When NiCu8Sb3 (I-4m2) (-1% uniaxial strain along [001]) is calculated with GGA-PBEsol, the lattice constant a is 3.838 Å, the lattice constant c is 22.72 Å, the density is 9.251 g/cm³, the mean distance to the nearest neighbour is 2.673 Å, the shortest distance from Sb to its first shell of neighbours is 2.639 Å and the longest distance from Sb to its first shell of neighbours is 2.727 Å.
We ran GGA-PBEsol on monoclinic Zr₄PtZn (C2/m, #12) (ε_biax = +2% in the (001) plane) and found that its longest distance from Zn to its first shell of neighbours is 2.912 Å and its strain normal to the (001) plane is -1.784 %.
We ran DFT-LDA on Hf2Nb2Mo2C5 (Cm) (+1.6% biaxial strain in the (001) plane, other dimensions held) and found that its density of states within about 0.4 eV of the Fermi level is 0.361 states/eV per atom.
We ran GW (G₀W₀@LDA) on CaCl2-type CaBr2 (Pnnm) (+1% uniaxial strain along [010]) and found that its calculated smallest direct gap is 6.783 eV.
When rhombohedral InBN₂ (R-3m, #166) is calculated with GGA-PBEsol, the energy of formation is 0.75 eV per atom.
We ran PET-OMat-S (machine-learned potential) on rhombohedral ordered Si₀.₅Sn₀.₅ (R3m, #160) (ε_biax = -1% in the (0001) plane) and found that its energy relative to the unstrained cell is 2.166 meV/atom and its mean in-plane stress, positive in tension is -1.280 GPa.
We ran r²SCAN on orthorhombic V₂SnGeH₂ (Pmm2, #25) and found that its density of states within about 0.2 eV of the Fermi level is 0.462 states/eV per atom.
When triclinic CuC₂N₂S₂ (P-1, #2) is calculated with GGA-PBE (remark: doubtful: it includes the strain energy of another functional's geometry), the energy of formation is 0.26 eV per atom.
We ran SevenNet-l3i5 (machine-learned potential) on Mg3ZnO4 (Pm-3m) and found that its volume is 9.8 Å³ per atom.
We ran SevenNet-0 (machine-learned potential) on orthorhombic Ge₃Pb₅O₈ (Imm2, #44) (remark: doubtful: it relaxed to a cell whose proportions differ from the given one's by over 8%) and found that its energy of formation is -1.19 eV per atom.
We ran HSE06@PBE on monoclinic WMo₃S₅Se₃ (Pm, #6) (+3% [010] uniaxial strain, lateral dimensions fixed) and found that its calculated smallest direct gap is 1.815 eV.
When CuPt-ordered InGaSb2 (R3m) is calculated with PET-OMAD-S (machine-learned potential), the energy of formation is -0.08 eV per atom.
We ran GGA-PBEsol on monoclinic PbSnSTe (C2/m, #12) (remark: doubtful: it includes the strain energy of another functional's geometry) and found that its energy of formation is -0.38 eV per atom.
When L12 CoPd₃ is calculated with SevenNet-l3i5 (machine-learned potential), the shear modulus (Hill average) is 68.21 GPa, the Young's modulus (Hill average) is 182.7 GPa, the elastic constant C11 is 237.6 GPa, the elastic constant C12 is 164.8 GPa, the elastic constant C44 is 103.7 GPa and the Poisson's ratio (Hill average) is 0.339.
When tetragonal ordered ZnS₀.₅Te₀.₅ (P-4m2, #115) (ε_biax = -2.25% in the (110) plane) is calculated with Stillinger-Weber (force field), the lowest optical phonon at the zone centre (negative if imaginary) is 120.7 cm⁻¹.
When orthorhombic Mg₃Ti₂O₇ (Cmc2₁, #36) (ε_biax = +2.4% in the (001) plane) is calculated with HSE, the calculated smallest direct gap is 4.411 eV.
We ran GGA-PBEsol on orthorhombic WGa₂B₂ (Imm2, #44) and found that its volume is 12.3 Å³ per atom.
We ran PET-OMAD-S (machine-learned potential) on hexagonal Ru₆Ge₂Si (P-6, #174) (ε_biax = -0.5% in the (0001) plane) and found that its volume is 13.7 Å³ per atom.
When tetragonal RbNaCuBr₄ (I-4m2, #119) is calculated with revPBE (remark: doubtful: the smearing may have much effect on the result), the largest spin moment on one atom is 0.000 μB.
In the lab, Nd2NiO4 (I4/mmm) shows a volume of 12.96 Å³/atom (diffraction). When tetragonal Nd₂NiO₄ (I4/mmm, #139) is calculated with CHGNet 0.3.0 (machine-learned potential) (remark: not the ground state), the volume is 13.2 Å³ per atom.
When trigonal B₂NP (P3m1, #156) (P = 6 GPa) is calculated with PBE+D3(BJ), the density of states within about 0.4 eV of the Fermi level is 0.217 states/eV per atom.
We ran r²SCAN on orthorhombic Fe₂CoPd (Pmmm, #47) and found that its density of states within about 0.2 eV of the Fermi level is 0.782 states/eV per atom, its mean Fermi velocity is 3.402 10⁵ m/s, its spin polarisation near the Fermi level is -69.51 % and its largest spin moment on one atom is 3.036 μB.
When tetragonal ordered Ti₀.₅Hf₀.₅C (P4/mmm, #123) is calculated with GGA-PBE, the lowest optical phonon at the zone centre (negative if imaginary) is 217.5 cm⁻¹.
When tetragonal LaFeSi (I4₁md, #109) is calculated with GGA-PBEsol, the net moment is 0.53 μB per atom.
When MoCrS2Se2 (P3m1) is calculated with vdW-DF-C09, the calculated band gap is 0.00 eV.
When orthorhombic Co₅NiSi₃ (Amm2, #38) (fixed Pt₅NiSi₃ cell) is calculated with GGA-PBEsol, the net moment is 0.55 μB per atom.
When orthorhombic WCrSiN (Pmm2, #25) (fixed WMoSiN cell) is calculated with GGA-PBE, the calculated band gap is 0.00 eV.
We ran GGA-PBEsol on TaNbP2 (Pc) (+2% biaxial strain in the (001) plane, other dimensions held) (remark: without LO-TO splitting) and found that its top optical phonon is 384 cm⁻¹.
We ran DFT-LDA on an atomically thin sheet of arsenic selenide (uniaxially strained by +2.4% along a shortest lattice vector) and found that its energy relative to the unstrained cell is 3.548 meV/atom and its uniaxial stress, positive in tension is 1.484 N/m.
When monoclinic zinc metasilicate (C2/m, #12) is calculated with PBE0@PBE, the calculated band gap is 5.32 eV.
When Al4PAs3 (Pmm2) is calculated with GGA-PBE, the energy of formation is -0.52 eV per atom.
When tetragonal Cs₃NbO₈ (I-42m, #121) is calculated with revTPSS (remark: doubtful), the hole mass (harmonic mean over directions) is 4.953 m_e.